crystal & space group & system & method & remark & result & experimental value \\
\hline
rhombohedral SrAl2TiO6 & R32, no. 155 & - & PBE & doubtful: it includes the strain energy of another functional's geometry & formation energy -2.74 eV per atom & - \\
orthorhombic Si4C3Ge & Amm2, no. 38 & uniaxial strain ∥ [001]: +2%, transverse dimensions constant & r2SCAN & - & mean distance to the nearest neighbour 1.968 Å; shortest distance from Ge to its first shell of neighbours 2.230 Å; longest distance from Ge to its first shell of neighbours 2.237 Å & - \\
rhombohedral ScIn3O6 & R3, no. 146 & ε_biax = +3% in the (0001) plane & PBE0 & - & computed band gap 4.05 eV & - \\
GeTiO3 & P4mm & - & AM05 & doubtful & electron effective mass 1.22 electron masses & - \\
hcp Ru & - & - & EAM (force field) & - & volume 13.6 Å³ per atom & volume = 13.55 Å³/atom (diffraction) \\
orthorhombic H2HgSiO4 & Pmc21, no. 26 & - & PBEsol & - & formation energy -1.42 eV per atom & - \\
WTi2SnS8 & C2/m & -1% uniaxial strain along [001] & PBE & - & density of states within about 0.4 eV of the Fermi level 0.384 states/eV per atom; energy relative to the unstrained cell 0.570 meV/atom; uniaxial stress, positive in tension -0.686 GPa & - \\
cubic NiNbMo2 & Fm-3m, no. 225 & - & PBEsol & - & density of states at the Fermi level 1.715 states/eV per atom & - \\
trigonal CdZn2S3 & P3m1, no. 156 & - & PBEsol & - & hole mass (harmonic mean over directions) 0.460 m_e & - \\
monoclinic CoNiB2 & P21/m, no. 11 & - & LDA & - & density of states within about 0.2 eV of the Fermi level 0.471 states/eV per atom & - \\
trigonal Al2PAs & P3m1, no. 156 & - & PBE & - & lowest optical phonon at the zone centre (negative if imaginary) 87.59 cm⁻¹ & - \\
TiNiGe2 & Pmn21 & -1.5% uniaxial strain along [100] & PBEsol & - & longest distance from Ti to its first shell of neighbours 2.646 Å; mean transverse strain 0.679 % & - \\
monoclinic Co2PtPdSi4 & Pm, no. 6 & - & PET-OMat-S (machine-learned potential) & - & lowest optical phonon at the zone centre (negative if imaginary) 95.84 cm⁻¹ & - \\
Ga4P2AsSb & Pmm2 & - & GLLB-SC & doubtful & hole mass (harmonic mean over directions) 0.122 m_e & - \\
BiLuO3 & P3m1 & - & PBE & - & elastic constant C44 54.86 GPa & - \\
orthorhombic Ru2AsSe & Pmm2, no. 25 & - & LDA & without LO-TO splitting & highest zone-center phonon 288 cm⁻¹ & - \\
orthorhombic MgInAlO4 & Imma, no. 74 & - & MACE-MPA-0 (machine-learned potential) & - & bulk modulus 157 GPa & - \\
tetragonal Mg5Cd3S8 & P-4, no. 81 & uniaxially strained by +0.5% along [100] & PBEsol & - & lattice constant c 11.42 Å; density 3.180 g/cm³; mean distance to the nearest neighbour 2.459 Å; shortest distance from S to its first shell of neighbours 2.441 Å; longest distance from S to its first shell of neighbours 2.528 Å; mean transverse strain -0.210 % & - \\
MnZnO2 & P3m1 & - & rigid-ion Morse (force field) & not the ground state & volume 12.7 Å³ per atom & - \\
TeSMo2O12 & I4mm & - & PET-OMAD-S (machine-learned potential) & without LO-TO splitting & highest zone-center phonon 1193 cm⁻¹ & - \\
orthorhombic K2OsCl4Br2 & Imm2, no. 44 & - & PBEsol & - & magnetic moment 0.22 μB per atom & - \\
WS2 & - & ultrathin sheet & PET-MAD-S 1.6+D3(BJ) (machine-learned potential) & - & lowest optical phonon at the zone centre (negative if imaginary) 262.0 cm⁻¹ & - \\
GaBP2 & P-4m2 & - & SevenNet-l3i5 (machine-learned potential) & - & elastic constant C44 59.81 GPa; Poisson's ratio (Hill average) 0.310; Vickers hardness (empirical estimate) 8.414 GPa; longitudinal speed of sound in a polycrystal 7.228 km/s; transverse speed of sound in a polycrystal 3.795 km/s; elastic Debye temperature 509.1 K & - \\
zinc-blende LiBr & - & - & PBE+D3 & - & bulk modulus 23 GPa & LiBr (Fm-3m): bulk modulus = 23.8 GPa \\
rhombohedral Ga2SeS & R3m, no. 160 & sheared by +1.12% between the [1-100] and [0001] axes & PET-OMat-S+D3(BJ) (machine-learned potential) & - & energy relative to the unstrained cell 0.069 meV/atom; shear stress 0.099 GPa & - \\
monoclinic TaNbP2 & Cm, no. 8 & - & PW91 & - & density of states within about 0.4 eV of the Fermi level 0.517 states/eV per atom & - \\
rhombohedral Cd5ZnSe6 & R3, no. 146 & - & GLLB-SC & - & hole mass (harmonic mean over directions) 0.277 m_e & - \\
cubic Ir3Si & Pm-3m, no. 221 & - & PBE & without LO-TO splitting & highest zone-center phonon 202 cm⁻¹ & - \\
AlBN2 & P-3m1 & - & rev-vdW-DF2 & - & hole mass (harmonic mean over directions) 3.106 m_e & - \\
trigonal W3Mo5N8 & P3m1, no. 156 & uniaxially strained by +0.8% along [0001] & PBEsol & - & volume 9.9 Å³ per atom & - \\
Co3Pd2Ni3 & Pm & - & PBE & - & density of states within about 0.2 eV of the Fermi level 1.291 states/eV per atom; spin polarisation near the Fermi level -77.13 %; largest spin moment on one atom 1.859 μB & - \\
monoclinic Nb2Se3 & P21/m, no. 11 & uniaxially strained by -2.4% along [100] & PBE & - & longest distance from Se to its first shell of neighbours 2.920 Å; mean transverse strain 0.609 % & - \\